DFT results

| Crystal | Space group | Case | Method | Remark | Result | measured |
|---|---|---|---|---|---|---|
| NaCdBi | Pnma | - | PBEsol | - | ρ 6.78 g/cm3; energy relative to competing phases 11 meV per atom; Fermi-level density of states 0.06 per eV per atom | - |
| ScTi3As2 | I4mm | - | r2SCAN | - | calculated electronic band gap 0.00 eV | - |
| Hf7Mo(P2O7)8 | P1 | - | r2SCAN | - | shear modulus 37 GPa; Young's modulus of elasticity 78 GPa | - |
| Mn16GeSi15O48 | P1 | - | r2SCAN+U | - | formation energy from the elements -2.66 eV atom⁻¹ | - |
| Cu2HgGeSeS3 | Cm | - | HSE06 | - | formation energy from the elements -0.39 eV atom⁻¹ | - |
| Hg11Tl | P6/mmm | - | r2SCAN+rVV10 | - | formation energy from the elements -0.01 eV atom⁻¹ | - |
| L12 MnNi3 | Pm-3m | - | r2SCAN | - | shear modulus 100 GPa; Young's modulus of elasticity 256 GPa | - |
| BiAl2S4 | P4/nnc | (100) slab | r2SCAN+rVV10 | - | specific surface energy 0.39 J/m2 | - |
| antiperovskite La3InO | - | - | r2SCAN+rVV10, at 300 K with vibrations | - | equilibrium volume at 300 K (r2SCAN + phonons) 26.21 A^3/atom | - |
| Mg3V2O8 | Cmce | (110) slab | r2SCAN+rVV10 | - | specific surface energy 1.21 J/m2 | - |
| Ca2FeMoO6 | P21/c | - | r2SCAN | - | net magnetic moment μ 0.40 μB/atom | net moment = 0.36 μB/atom (give or take 0.1, with Fe on 4% of the Mo sites, at 5 K, by SQUID magnetometry, on a polycrystal) |
| BeZn7In8P8S8 | P1 | - | HSE06 | - | calculated Eg^SOC 1.67 eV; ρ 4.31 g/cm3; energy relative to competing phases 86 meV per atom | - |
| NaAg2SbS4 | P3221 | - | r2SCAN+rVV10 | - | net magnetic moment μ 0.00 μB/atom | - |
| ThAl4C4 | I4/m | - | r2SCAN | - | ρ 5.72 g/cm3; energy relative to competing phases -28 meV per atom; atomization energy per atom 5.97 eV atom⁻¹ | - |
| K2NiF4-type Ca2SiO4 | - | point defect Co_{i} | r2SCAN, against HSE06's band edges | - | acceptor transition level relative to the valence band maximum 5.13 eV; ionization energy of the deepest defect level, measured from the nearer band edge 2.16 eV | - |
| TbSb3Se6 | P21/m | start: r²SCAN | GW (G0W0@r2SCAN) | 4f levels left out | calculated electronic band gap 1.14 eV | - |
| ScNiB2 | Pnma | (201) slab, NSP calculation | r2SCAN | - | vacuum work function 3.93 eV | - |
| Ca5Bi3O | I4/mcm | (101) surface | r2SCAN | - | specific surface energy 0.61 J/m2 | - |
| Ir16Ga48Cl | Fmmm | NSP calculation | r2SCAN | - | formation energy from the elements -0.37 eV atom⁻¹ | - |
| ordered Hf0.75Ti0.25N | R-3m | - | r2SCAN | - | atomic volume 11.1 A^3/atom | - |
| (NH3OH)2C4O4N10·H2O | P21 | - | r2SCAN+rVV10 | - | net magnetic moment μ 0.00 μB/atom | - |
| ordered Mg0.8Cd0.2Ag | P4/mmm | (111) slab | r2SCAN | - | specific surface energy 0.96 J/m2 | - |
| Ni7Rh3 | C2/m | - | r2SCAN | - | maximum local magnetic moment 0.97 μB; net magnetization 0.87 T; abs((N_↑ − N_↓)/(N_↑ + N_↓)) at EF 65 %; ferromagnetic stabilization energy relative to the lowest competing magnetic order 84 meV per magnetic atom | - |
| Sr2La2O5 | Cmce | - | r2SCAN | - | energy barrier for small-polaron hopping of holes 0.26 eV | - |
| BiRhSe | P213 | (100) slab | r2SCAN | on (100), with the saddle 0.19 eV below the gas | H2S dissociation barrier starting from the gas-phase molecule at the r2SCAN level 0.00 eV | - |
| Ti5Si4 | Pnma | Co at infinite dilution | PBEsol | - | heat of solution of cobalt on the titanium sublattice -0.17 eV; heat of solution of cobalt on the titanium sublattice at the solubility limit 0.79 eV; Co_Ti defect relaxation volume ΔV_rel -9.0 Å3 | - |
| TiNb5C5 | C2/m | - | r2SCAN | - | particle elongation (Gibbs–Wulff construction) 1.02; particle flatness (Wulff model) 1.06; area fraction of the dominant facet family in the Wulff shape 34.8 %; average surface energy of the equilibrium crystal shape 1.88 J/m2; formation energy E_f of 5 nm NPs -0.510 eV atom⁻¹; Wulff crystal sphericity 0.81 | - |
| InVO4 | P-1 | NSP calculation | r2SCAN+rVV10 | - | ρ 5.81 g/cm3; atomization energy per atom 5.45 eV atom⁻¹ | InVO4 (phase not stated): density = 4.61 g/cm³ (crystalline phase) |
| ordered Cd0.75Zn0.25S | I-42m | - | r2SCAN | - | ε∞ (r2SCAN) 5.50 | - |
| Ti3Nb2Ge3 | P63/mcm | - | r2SCAN+rVV10 | - | ρ 6.83 g/cm3; energy relative to competing phases 51 meV per atom; atomization energy per atom 5.72 eV atom⁻¹; Fermi-level density of states 0.65 per eV per atom | - |
| Ag2HgGeSe2S2 | Pmn21 | elements: metals | HSE06 | - | formation energy of the most stable exchange antisite pair 0.18 eV | - |
| Hf4Al3 | P6/mmm | (10-12) slab | r2SCAN | - | vacuum work function 4.01 eV | - |